{"compound": "CdZnW2O8", "space_group": "#3", "system": "at 10 GPa", "method": "PBEsol", "calculated smallest valence-to-conduction band gap at the same k-point [eV]": 2.909}
{"compound": "hafnium titanate", "space_group": "#14", "system": "ε = +2% along [100], all other strain components zero", "method": "r2SCANh", "calculated smallest valence-to-conduction band gap at the same k-point [eV]": 3.426}
{"compound": "Ca2BrI3", "space_group": "#156", "system": "lattice parameters set to Pb2BrI3 values", "method": "LDA", "calculated smallest valence-to-conduction band gap at the same k-point [eV]": 3.752}
{"compound": "Al2TaSbO8", "space_group": "#3", "method": "r2SCAN+rVV10", "calculated smallest valence-to-conduction band gap at the same k-point [eV]": 3.951}
{"compound": "AlBN2", "space_group": "P3m1", "system": "-3.6% biaxial strain in the (0001) plane", "method": "LDA", "calculated smallest valence-to-conduction band gap at the same k-point [eV]": 4.856}
{"compound": "lithium tantalate", "space_group": "#167", "system": "at 12 GPa", "method": "HSE06@PBE", "calculated smallest valence-to-conduction band gap at the same k-point [eV]": 5.376, "experiment": "LiTaO3 (R3c) at ambient pressure: smallest direct gap = 4.9 eV (298 K)"}
{"compound": "potassium tetrabromopalladate", "space_group": "#123", "method": "HSE06@PBE", "calculated smallest valence-to-conduction band gap at the same k-point [eV]": 2.615, "experiment": "optical gap = 1.82 eV (single crystal, 8 K, optical absorption)"}
{"compound": "HfTiS4", "system": "sheet", "method": "HSE06", "calculated smallest valence-to-conduction band gap at the same k-point [eV]": 1.260}
{"compound": "BaPbHf2O6", "space_group": "#123", "method": "HSE06", "calculated smallest valence-to-conduction band gap at the same k-point [eV]": 4.862}
{"compound": "zinc-blende GaP", "space_group": "F-43m", "method": "PBEsol", "calculated smallest valence-to-conduction band gap at the same k-point [eV]": 1.506, "experiment": "smallest direct gap = 2.78 eV (zincblende, 300 K, at zone centre)"}
{"compound": "MgS2", "space_group": "#166", "system": "shear strain of +1.5% between the [0001] and [1-100] directions", "method": "HSE06@PBE", "calculated smallest valence-to-conduction band gap at the same k-point [eV]": 2.163}
{"compound": "Mo4STe7", "space_group": "#8", "method": "vdW-DF-cx", "calculated smallest valence-to-conduction band gap at the same k-point [eV]": 0.798}
{"compound": "MoW3Se8", "system": "sheet, +2% biaxial strain in its plane", "method": "HSE06@PBE", "calculated smallest valence-to-conduction band gap at the same k-point [eV]": 1.723}
{"compound": "ZnBiSbTe4", "system": "2D sheet", "method": "HSE06", "calculated smallest valence-to-conduction band gap at the same k-point [eV]": 1.204}
{"compound": "Sc2YAlN4", "space_group": "Cm", "method": "HSE06", "calculated smallest valence-to-conduction band gap at the same k-point [eV]": 2.424}
{"compound": "Si2N2O", "space_group": "Cmc21", "method": "HSE06", "calculated smallest valence-to-conduction band gap at the same k-point [eV]": 6.443}